DFT results

1. HgCd₂Se₃ (Cc, #9), biaxial ε∥ = -0.75%, (001) plane: r2SCAN meta-GGA unit-cell edge length a 7.475 angstrom, unit-cell parameter b 12.95 angstrom, c 7.576 angstrom, crystallographic density Dx 6.357 g/cm³, average nearest-neighbour interatomic distance 2.650 angstrom, shortest center-to-vertex distance in the Hg coordination polyhedron 2.669 angstrom
2. AgW₅ (Cmmm, #65), biaxial ε∥ = -2%, (001) plane: r2SCAN meta-GGA unit-cell edge length a 4.461 angstrom, unit-cell parameter b 9.143 angstrom, c 4.653 angstrom, crystallographic density Dx 17.97 g/cm³, average nearest-neighbour interatomic distance 2.673 angstrom, shortest center-to-vertex distance in the W coordination polyhedron 2.621 angstrom
3. AgIn (C2/m): DFT (PBEsol) unit-cell edge length a 5.079 angstrom, unit-cell parameter b 3.489 angstrom, c 4.848 angstrom, crystallographic density Dx 9.155 g/cm³, average nearest-neighbour interatomic distance 2.852 angstrom, β angle of the conventional unit cell 109.9 deg
4. SnSrNa₂I₆ (R3, #146): r2SCAN meta-GGA unit-cell edge length a 8.074 angstrom, c 22.07 angstrom, crystallographic density Dx 4.054 g/cm³, average nearest-neighbour interatomic distance 3.189 angstrom
5. CaCu2Si (P63/mmc): r2SCAN meta-GGA unit-cell edge length a 4.069 angstrom, c 9.896 angstrom, crystallographic density Dx 4.569 g/cm³, average nearest-neighbour interatomic distance 2.519 angstrom
6. CuIr₂Ba (R3m, #160): r2SCAN meta-GGA unit-cell edge length a 4.360 angstrom, c 16.57 angstrom, crystallographic density Dx 10.69 g/cm³, average nearest-neighbour interatomic distance 2.660 angstrom, shortest center-to-vertex distance in the Ir coordination polyhedron 2.522 angstrom, longest Ir–X distance (X = first-shell neighbor) 2.586 angstrom
7. CdMgCs₂P₂ (P-4m2, #115): HSE06 hybrid DFT unit-cell edge length a 4.516 angstrom, c 8.818 angstrom, crystallographic density Dx 4.289 g/cm³, average nearest-neighbour interatomic distance 2.980 angstrom, average distance between P and its 4 nearest neighbours 2.688 angstrom
8. RhIrSr₂N₂ (Pmmm, #47): r2SCAN meta-GGA unit-cell edge length a 3.737 angstrom, unit-cell parameter b 3.779 angstrom, c 7.862 angstrom, crystallographic density Dx 7.453 g/cm³, average nearest-neighbour interatomic distance 2.153 angstrom
9. NiCuO₂ (C2/m, #12), biaxial ε∥ = -0.5%, (001) plane: r2SCAN meta-GGA (remark: doubtful) unit-cell edge length a 5.395 angstrom, unit-cell parameter b 2.806 angstrom, c 5.580 angstrom, crystallographic density Dx 6.757 g/cm³, average nearest-neighbour interatomic distance 1.982 angstrom, shortest center-to-vertex distance in the Cu coordination polyhedron 1.963 angstrom
10. CaSr₂BaO₄ (Cmmm, #65): r2SCAN meta-GGA unit-cell edge length a 7.332 angstrom, unit-cell parameter b 10.34 angstrom, c 3.641 angstrom, crystallographic density Dx 5.016 g/cm³, average nearest-neighbour interatomic distance 2.533 angstrom, shortest center-to-vertex distance in the Ba coordination polyhedron 2.685 angstrom
11. antiperovskite InCo₃N: r2SCAN meta-GGA unit-cell edge length a 3.821 angstrom, crystallographic density Dx 9.095 g/cm³, average nearest-neighbour interatomic distance 2.069 angstrom, average distance between N and its 6 nearest neighbours 1.911 angstrom [measured: a = 3.854 Å (powder diffraction)]
12. ordered CdSe₀.₅S₀.₅ (P3m1, #156): HSE06 hybrid DFT unit-cell edge length a 4.256 angstrom, c 6.939 angstrom, crystallographic density Dx 5.124 g/cm³, average nearest-neighbour interatomic distance 2.578 angstrom, average distance between S and its 4 nearest neighbours 2.570 angstrom